ZnGaSiN3 in Cc
functional: HSE
E_onset (α = 10 μm⁻¹): 5.610 eV
R at 589 nm: 13.39 %
n at 589 nm: 2.154
imaginary part of the refractive index at 589 nm: 0.000
n at 193 nm: 2.846
imaginary part of the refractive index at 193 nm: 0.351

AuSi6F5 in Cmcm
functional: LC-ωPBE
remark: doubtful
E_onset (α = 10 μm⁻¹): 5.490 eV
R at 589 nm: 11.69 %
n at 589 nm: 2.039
imaginary part of the refractive index at 589 nm: 0.000
n at 193 nm: 2.717
imaginary part of the refractive index at 193 nm: 2.433

chalcopyrite MgSiP2, +1% uniaxial strain along [100]
functional: DD-PBE0
E_onset (α = 10 μm⁻¹): 3.360 eV
R at 589 nm: 25.55 %
n at 589 nm: 3.044
imaginary part of the refractive index at 589 nm: 0.000
n at 193 nm: 1.919
imaginary part of the refractive index at 193 nm: 2.660

SrNb2O6 in P-31m
functional: HSE
E_onset (α = 10 μm⁻¹): 5.564 eV
R at 589 nm: 11.19 %
n at 589 nm: 2.006
imaginary part of the refractive index at 589 nm: 0.000
n at 193 nm: 2.689
imaginary part of the refractive index at 193 nm: 1.272

BeK2F4 in I-42m
functional: r²SCAN
E_onset (α = 10 μm⁻¹): 8.706 eV
R at 589 nm: 2.126 %
n at 589 nm: 1.341
imaginary part of the refractive index at 589 nm: 0.000
n at 193 nm: 1.408
imaginary part of the refractive index at 193 nm: 0.000

Ag2Li2TiS4 in I-42m, +2% uniaxial strain along [001], other dimensions held
functional: PBE0
E_onset (α = 10 μm⁻¹): 4.029 eV
R at 589 nm: 15.83 %
n at 589 nm: 2.321
imaginary part of the refractive index at 589 nm: 0.000
n at 193 nm: 1.379
imaginary part of the refractive index at 193 nm: 1.192

cubic SrTiO3 in Pm-3m, +3% shear strain between [001] and [110]
functional: SOGGA11-X
E_onset (α = 10 μm⁻¹): 6.039 eV
R at 589 nm: 12.00 %
n at 589 nm: 2.060
imaginary part of the refractive index at 589 nm: 0.000
n at 193 nm: 2.826
imaginary part of the refractive index at 193 nm: 0.449
experimental value: unstrained SrTiO3 (cubic, Pm-3m): refractive index 2.409 (at 589 nm, synthetic)

Sc4P2SbAsO16 in Immm, +2.4% uniaxial strain along [010]
functional: MS1
E_onset (α = 10 μm⁻¹): 5.098 eV
R at 589 nm: 12.58 %
n at 589 nm: 2.099
imaginary part of the refractive index at 589 nm: 0.003
n at 193 nm: 2.388
imaginary part of the refractive index at 193 nm: 0.861

ScCsSe2O8 in P-3m1, on the lattice of ScTlSe2O8
functional: GGA-PBEsol
E_onset (α = 10 μm⁻¹): 4.661 eV
R at 589 nm: 9.285 %
n at 589 nm: 1.877
imaginary part of the refractive index at 589 nm: 0.000
n at 193 nm: 1.836
imaginary part of the refractive index at 193 nm: 0.681

ZnLuAlSe4 in I-4, at 1 GPa
functional: HSE
E_onset (α = 10 μm⁻¹): 3.668 eV
R at 589 nm: 24.39 %
n at 589 nm: 2.952
imaginary part of the refractive index at 589 nm: 0.000
n at 193 nm: 2.215
imaginary part of the refractive index at 193 nm: 2.267

wolframite InNbO4, +0.5% uniaxial strain along [010]
functional: GGA-PBEsol
E_onset (α = 10 μm⁻¹): 3.704 eV
R at 589 nm: 18.38 %
n at 589 nm: 2.501
imaginary part of the refractive index at 589 nm: 0.000
n at 193 nm: 1.833
imaginary part of the refractive index at 193 nm: 1.251

BaLa2PdO5 in P4/mbm
functional: Hartree-Fock
E_onset (α = 10 μm⁻¹): 13.53 eV
R at 589 nm: 6.676 %
n at 589 nm: 1.697
imaginary part of the refractive index at 589 nm: 0.000
n at 193 nm: 1.756
imaginary part of the refractive index at 193 nm: 0.000

Li3AgLu4S8 in P-3m1
functional: GGA-PBEsol
E_onset (α = 10 μm⁻¹): 2.349 eV
R at 589 nm: 28.95 %
n at 589 nm: 3.312
imaginary part of the refractive index at 589 nm: 0.233
n at 193 nm: 2.448
imaginary part of the refractive index at 193 nm: 1.762

Nb2Os3Sn2 in R3m, -1% uniaxial strain along [0001]
functional: GGA-PBEsol
E_onset (α = 10 μm⁻¹): 1.191 eV
R at 589 nm: 56.39 %
n at 589 nm: 5.734
imaginary part of the refractive index at 589 nm: 2.693
n at 193 nm: 1.520
imaginary part of the refractive index at 193 nm: 2.463

Sr8SnPbO12 in R-3, +2% uniaxial strain along [11-20], other dimensions held
functional: GGA-PBEsol
E_onset (α = 10 μm⁻¹): 3.180 eV
R at 589 nm: 14.02 %
n at 589 nm: 2.197
imaginary part of the refractive index at 589 nm: 0.000
n at 193 nm: 2.301
imaginary part of the refractive index at 193 nm: 0.839

NaGaSbH in P63mc
functional: HSE
E_onset (α = 10 μm⁻¹): 2.279 eV
R at 589 nm: 30.29 %
n at 589 nm: 3.410
imaginary part of the refractive index at 589 nm: 0.347
n at 193 nm: 1.718
imaginary part of the refractive index at 193 nm: 2.222

NaGaW2O8 in P-3m1
functional: DD-r²SCANH
E_onset (α = 10 μm⁻¹): 8.088 eV
R at 589 nm: 7.526 %
n at 589 nm: 1.756
imaginary part of the refractive index at 589 nm: 0.000
n at 193 nm: 2.018
imaginary part of the refractive index at 193 nm: 0.000

LaSeH in P-6m2, on the lattice of LuSeH
functional: HSEsol
E_onset (α = 10 μm⁻¹): 3.848 eV
R at 589 nm: 24.58 %
n at 589 nm: 2.966
imaginary part of the refractive index at 589 nm: 0.000
n at 193 nm: 2.304
imaginary part of the refractive index at 193 nm: 2.385

cubic spinel Ge3N4, -0.8% biaxial strain in the (110) plane
functional: HSE
E_onset (α = 10 μm⁻¹): 5.403 eV
R at 589 nm: 16.25 %
n at 589 nm: 2.351
imaginary part of the refractive index at 589 nm: 0.000
n at 193 nm: 2.995
imaginary part of the refractive index at 193 nm: 0.470
experimental value: unstrained Ge3N4 (Fd-3m): refractive index 2.4 (Brillouin scattering combined with laser ultrasonics)

Mg2PN3 in Cmc21, +1.5% uniaxial strain along [001]
functional: HSE
E_onset (α = 10 μm⁻¹): 6.436 eV
R at 589 nm: 10.23 %
n at 589 nm: 1.940
imaginary part of the refractive index at 589 nm: 0.000
n at 193 nm: 2.523
imaginary part of the refractive index at 193 nm: 0.145

Pb5Ge3O8 in I4mm
functional: r²SCAN
E_onset (α = 10 μm⁻¹): 2.851 eV
R at 589 nm: 24.50 %
n at 589 nm: 2.954
imaginary part of the refractive index at 589 nm: 0.127
n at 193 nm: 1.696
imaginary part of the refractive index at 193 nm: 1.484

AuS2Cl in C2221, +0.5% uniaxial strain along [100]
functional: rev-vdW-DF2
E_onset (α = 10 μm⁻¹): 1.297 eV
R at 589 nm: 48.93 %
n at 589 nm: 2.668
imaginary part of the refractive index at 589 nm: 2.728
n at 193 nm: 1.970
imaginary part of the refractive index at 193 nm: 1.402

TiSHBr in R3m, on the lattice of TiSHCl
functional: HSE06+D3
E_onset (α = 10 μm⁻¹): 2.376 eV
R at 589 nm: 29.18 %
n at 589 nm: 3.349
imaginary part of the refractive index at 589 nm: 0.006
n at 193 nm: 1.520
imaginary part of the refractive index at 193 nm: 2.135

AlSCl in R3m, +1.6% uniaxial strain along [11-20]
functional: HLE17
E_onset (α = 10 μm⁻¹): 5.720 eV
R at 589 nm: 9.472 %
n at 589 nm: 1.889
imaginary part of the refractive index at 589 nm: 0.000
n at 193 nm: 2.792
imaginary part of the refractive index at 193 nm: 0.341